DFT results

orthorhombic CMo2; BEEF-vdW, with its ensemble's spread; formation energy from the elements -0.11 eV per atom; vs lab value: formation enthalpy -52.3 kJ/mol (orthorhombic, 298 K)
spinel Co3S4; DFT-PBEsol; formation energy from the elements -0.56 eV per atom; vs lab value: formation enthalpy -347.5 kJ/mol (linnaeite, 298 K)
smithsonite (CO3Zn) [R-3c]; DFT-PBEsol; formation energy from the elements -1.49 eV per atom; vs lab value: formation enthalpy -817 kJ/mol (smithsonite, 298.15 K)
LiGaO2 [Pna21]; rev-vdW-DF2; formation energy from the elements -2.14 eV per atom
gamma-CuI; r2SCAN+rVV10; formation energy from the elements -0.17 eV per atom; vs lab value: formation enthalpy -67.8 kJ/mol (marshite, 298 K)
C15 ZrZn2 [Fd-3m]; revPBE; formation energy from the elements -0.29 eV per atom; vs lab value: formation enthalpy -148 kJ/mol (298 K)
rocksalt NV; DFT-PBE; formation energy from the elements -0.97 eV per atom; vs lab value: formation enthalpy -217.2 kJ/mol (298 K)
I2O6Pd [Pbca]; rev-vdW-DF2; formation energy from the elements -0.37 eV per atom
orthorhombic SiSe2 [Ibam]; OFR2; formation energy from the elements -0.42 eV per atom; vs lab value: formation enthalpy -180 kJ/mol (298 K, thermochemical tables)
HI3O9Sr [P21/c]; DFT-PBEsol; formation energy from the elements -0.94 eV per atom
chalcopyrite AgFeSe2; DFT-PBE; formation energy from the elements -0.18 eV per atom
N8Si5Sr2 [Pmn21]; DFT-HSE06; formation energy from the elements -1.27 eV per atom
orthorhombic BH4Li; PET-MAD (a learned potential that was trained on r2SCAN), at its own relaxed structure and not DFT's; formation energy from the elements -0.38 eV per atom; vs lab value: formation enthalpy -184 kJ/mol, or -0.318 eV/atom (298 K)
AlB2-type MgB2 [P6/mmm]; DFT (LDA); formation energy from the elements -0.15 eV per atom; vs lab value: formation enthalpy -13.3 kcal/mol (298 K)
monoclinic As2Zn; DFT-HSE06; formation energy from the elements -0.23 eV per atom; vs lab value: formation enthalpy -0.11 eV/atom (298 K)
lacunar spinel GaV4Se8 [F-43m]; optB88-vdW; formation energy from the elements -0.76 eV per atom
C14 Fe2Nb; r2SCAN+D4; formation energy from the elements -0.02 eV per atom; vs lab value: formation enthalpy -11.1 kcal/mol (298 K)
L12 FePd3; AM05; formation energy from the elements -0.08 eV per atom; vs lab value: formation enthalpy -63.99 kJ/mol (high-temperature direct synthesis calorimetry)
stephanite (Ag5S4Sb); optB88-vdW; formation energy from the elements -0.13 eV per atom
Rh3Ti [Pm-3m]; PBE+D3; formation energy from the elements -0.65 eV per atom
AlAu2Hf [Fm-3m]; rev-vdW-DF2; formation energy from the elements -0.53 eV per atom
BiMn2O5 [Pbam]; DFT-r2SCAN; formation energy from the elements -1.88 eV per atom
tetragonal SrC2 [I4/mmm]; r2SCANh; formation energy from the elements -0.14 eV per atom; vs lab value: formation enthalpy -84.5 kJ/mol (tetragonal, 298 K)
NaTl-type InLi; AM05; formation energy from the elements -0.28 eV per atom
HoPt2 [Fd-3m]; revPBE; formation energy from the elements -1.09 eV per atom
Tl2Ba2CaCu2O8 [I4/mmm]; r2SCAN+rVV10, corrected for spin-orbit coupling; formation energy from the elements -1.76 eV per atom
Au3Hf [Pmmn]; LAK; formation energy from the elements -0.38 eV per atom
CeAl2 [Fd-3m]; AM05; formation energy from the elements -0.43 eV per atom; vs lab value: formation enthalpy -150 kJ/mol, or -0.518 eV per atom (give or take 0.021, at 300 K, by direct isoperibol calorimetry)
cubic perovskite O3SrTi; vdW-DF2; formation energy from the elements -3.49 eV per atom; vs lab value: formation enthalpy -398.9 kcal/mol, or -3.46 eV/atom
orthorhombic CaGeO3 perovskite; optB86b-vdW; formation energy from the elements -2.45 eV per atom; vs lab value: CaGeO3 (triclinic, P-1): formation enthalpy -1285.3 kJ/mol (298 K)
AuSe [C2/m]; MACE-MPA-0 (a learned potential that was trained on PBE), at its own relaxed structure and not DFT's; formation energy from the elements -0.12 eV per atom; vs lab value: formation enthalpy -9.008 kJ/mol
CsCl-type IrLu; BEEF-vdW, with its ensemble's spread; formation energy from the elements -0.92 eV per atom; vs lab value: formation enthalpy -171 kJ/mol (298 K, high temperature calorimetry)